DFT results

trigonal PdCo₂Si₆ (P3̄m1, trigonal), -3% biaxial strain in the (10-10) plane | LDA | unit cell dimension c 9.467 angstrom | calculated density 5.559 g cm⁻³ | average nearest-neighbor distance ⟨d_NN⟩ 2.262 angstrom | min. Pd–1NN distance 2.399 angstrom | longest Pd bond length in the first coordination shell 2.528 angstrom | strain along the (101̄0) plane normal 4.167 %
monoclinic YAlN₂ (C2/m, monoclinic) | PBEsol | harmonic mean of the directional hole effective masses 0.518 m₀ | G_VRH 95.47 GPa | E_VRH 233.8 GPa | Poisson's ratio ν_H in the Hill approximation 0.225 | isotropic aggregate V_P 7.378 km s⁻¹
rock-salt scandium nitride | PBEsol | V/N 11.1 A^3/atom [lab value: volume 10.94 Å³/atom (diffraction)]
cotunnite-type strontium hydride (Pnma, orthorhombic) | GLLB-SC | harmonic mean of the directional hole effective masses 2.728 m₀
MoZrCN (P4/mmm), on the lattice of HfZrCN | PBEsol | stiffness matrix element C13 90.31 GPa | stiffness matrix element C33 441.9 GPa | stiffness matrix element C44 115.7 GPa | Poisson's ratio ν_H in the Hill approximation 0.224 | isotropic aggregate V_P 7.237 km s⁻¹ | v_t (polycrystal) 4.314 km s⁻¹
trigonal PtAg₅ (P3̄m1, trigonal) | EAM (force field) | lowest q = 0 optical phonon frequency ν_opt (minus sign if imaginary) 32.63 cm⁻¹
BiSb₃Te₆, sheet, +3% biaxial strain in its plane | PBE (remark: doubtful: the k-points may have missed a band edge, or a crossing of bands) | VBM depth below vacuum 5.20 eV
trigonal Mo₂Re₂S₇Se (P3m1, trigonal), +4.5% biaxial strain in the (0001) plane | PBE+D3(BJ) | a 3.287 angstrom | unit cell dimension c 23.59 angstrom | calculated density 6.527 g cm⁻³ | average nearest-neighbor distance ⟨d_NN⟩ 2.423 angstrom | min. Se–1NN distance 2.551 angstrom | longest Se bond length in the first coordination shell 2.551 angstrom
rutile tungsten dioxide | RPBE | V/N 11.5 A^3/atom [lab value: WO2 (P21/c): volume 11.09 Å³/atom (diffraction)]
monoclinic SnPS₃ (C2/m, monoclinic) | HSE06@PBE | calculated smallest direct gap 1.720 eV
MnSi2O5 (C2/c), spins ferromagnetic | PBE0 | magnetic moment 0.62 μ_B/atom
orthorhombic Ba₂TiSnO₆ (Pmm2, orthorhombic), +1% uniaxial strain along [001] | PBE | ΔE vs. the undeformed cell 0.500 meV/atom | uniaxial tensile stress (negative in compression) 1.325 GPa